Within r2SCAN+D3(BJ), NbMo3S8 [Pmm2] ((010) in-plane biaxial strain of +2.4%) is found to have a computed energy gap of 0.00 eV.
Measurements on (In0.25Ga0.75)2O3 (alloy) find a band gap of 4.55 eV (film). Within vdW-DF-C09, InGa3O6 [Cm] is found to have a computed energy gap of 1.17 eV.
As measured, InAs (wurtzite, P63mc) has a band gap of 0.44 eV (nanostructure, 300 K, polarized photocurrent spectroscopy). wurtzite InAs [P6_3mc] was studied in HSEsol, where its computed energy gap equals 0.37 eV.
TiNbNO3 [P2_1] (at the lattice parameters of ZrNbNO3) was studied in DFT (PBEsol), where its computed energy gap equals 2.09 eV.
YSc3AlN5 [Imm2] (+2.4% biaxial (010) strain at constant perpendicular cell length) was studied in DFT (r2SCAN), where its computed energy gap equals 0.69 eV.
NaBiO2 [C2/c] was studied in RPBE+D3, where its computed energy gap equals 1.22 eV.
YbCrMnBi2 [P3m1] ((0001) in-plane biaxial strain of +2%) was studied in DFT (PBE) (remark: 4f levels left out), where its computed energy gap equals 0.00 eV.
Measurements on Cu (Fm-3m) find a band gap of 0 eV (a metal, no gap). Within optB86b-vdW, Cu is found to have a computed energy gap of 0.00 eV.
When unstrained LiZnPS4 (I-4) is measured, the optical gap is 3.38 eV (at an unstated temperature). Within PBE0@PBE, LiZnPS4 [I-4] (-1.5% biaxial strain in the (001) plane) is found to have a computed energy gap of 4.57 eV.
Within DFT (PBEsol), Ti2ReMoS8 [P3m1] (strained +6.75% in shear between [11-20] and [1-100]) is found to have a computed energy gap of 0.00 eV.
Within DFT (PBE), Na4PNF2 [P3m1] (at 6 GPa) is found to have a computed energy gap of 0.00 eV.
CrSbO4 [Cmcm] was studied in AM05 (remark: not the ground state), where its computed energy gap equals 0.00 eV.
LaLuTaNbO8 [P2] (+1% biaxial strain in the (010) plane) was studied in AM05, where its computed energy gap equals 3.44 eV.
A two-dimensional (2D) nanosheet of InS (in-plane uniaxial ε = -1.6%, ⊥ shortest lattice translation) was studied in r2SCAN+D4, where its computed energy gap equals 2.23 eV.
Measurements on unstrained LiNbO3 (R3c) find a band gap of 3.9 eV. Within DFT-LDA, ferroelectric LiNbO3 [R3c] ((0001) in-plane biaxial strain of -3%) is found to have a computed energy gap of 3.45 eV.
Within GFN1-xTB (tight binding), SnSi3CGe3 [Cm] (-2.25% biaxial (001) strain at constant perpendicular cell length) (remark: doubtful: the gap is so narrow that the bands may be crossed or inverted) is found to have a computed energy gap of 0.14 eV.
low-temperature monoclinic BaBiO3 [P2_1/c] was studied in DFT (PBEsol) (remark: doubtful: the gap is so narrow that the bands may be crossed or inverted), where its computed energy gap equals 0.05 eV.
Experimentally, Si0.5Ge0.5 (alloy, amorphous) has an optical gap of 1.45 eV (film, hydrogenated a-Si,Ge:H, about 50 at.% Ge, glow discharge, Tauc plot). Within DFT (PBE), SiGe [Cm] is found to have a computed energy gap of 0.51 eV.
Within PBE+D3(BJ), MgCdTe2 [P-4m2] (-2.4% uniaxial deformation along [001]) is found to have a computed energy gap of 1.59 eV.
KScBr4 [Cmmm] was studied in DFT-LDA, where its computed energy gap equals 2.26 eV.
Within DFT (PBE), ScIn2AlO6 [R3] (+2% uniaxial deformation along [0001]) is found to have a computed energy gap of 2.22 eV.
Within revPBE, MnVBi2Br2 [Pm] (remark: not the ground state) is found to have a computed energy gap of 0.00 eV.
SnSiO4 [Cc] (-1.2% uniaxial deformation along [010]) was studied in DFT (PBEsol), where its computed energy gap equals 2.98 eV.
GeSiO4 [Cmmm] (+2% uniaxial deformation along [010]) was studied in revPBE, where its computed energy gap equals 2.98 eV.
Within PW91, Co4SiGe [P-6m2] is found to have a computed energy gap of 0.00 eV.
InScN2 [P3m1] was studied in DFT (PBEsol), where its computed energy gap equals 0.82 eV.
Within mBJ, GeSi2O6 [C2] (+2% strain along the [001] axis, no transverse cell relaxation) is found to have a computed energy gap of 7.19 eV.
Within PBE+D3(BJ), Ba2SnPbO6 [Fm-3m] (+2% biaxial (001) strain at constant perpendicular cell length) is found to have a computed energy gap of 0.00 eV.
La2LuAlO6 [C2/m] was studied in HSE06@PBE, where its computed energy gap equals 5.94 eV.
Within HSE06@PBE, NaLiAg2In4S8 [C2] (+3% biaxial strain in the (001) plane) is found to have a computed energy gap of 2.07 eV.
Experiment gives LaLuO3 (Pnma) an optical gap of 5.6 eV (perovskite). LaLuO3 [Pnma] was studied in DFT-LDA, where its computed energy gap equals 4.11 eV.
Ti4V2CN [P-3m1] was studied in DFT-LDA, where its computed energy gap equals 0.00 eV.